DFT results

Within r2SCAN, MgZn2O3 (space group #186) is found to have a calculated widest gap near the Fermi level of 1.792 eV and a calculated gap between filled and empty levels of 1.792 eV. In the lab, MgZn2O3 (alloy, P63mc) shows a band gap of 3.99 eV (film, optical transmission).
Within r2SCAN, neutral Ar at an interstitial site in Al4N3P (space group #215) (64-atom cell) (remark: doubtful: the cells may differ in a second way, such as a distortion that only some of them made, so their differences needn't come from the stated change) is found to have a calculated widest gap near the Fermi level of 1.933 eV and a calculated gap between filled and empty levels of 1.933 eV.
Within optB88-vdW, a neutral Mg-site vacancy in wurtzite MgO (48-atom cell) is found to have a calculated widest gap near the Fermi level of 3.300 eV and a calculated gap between filled and empty levels of 0.000 eV. Experimentally, undoped MgO (Fm-3m) has a band gap of 7.8 eV (direct).
YSc2InN4 (space group #10) was studied in mBJ, where its calculated widest gap near the Fermi level equals 1.753 eV and its calculated gap between filled and empty levels equals 1.753 eV.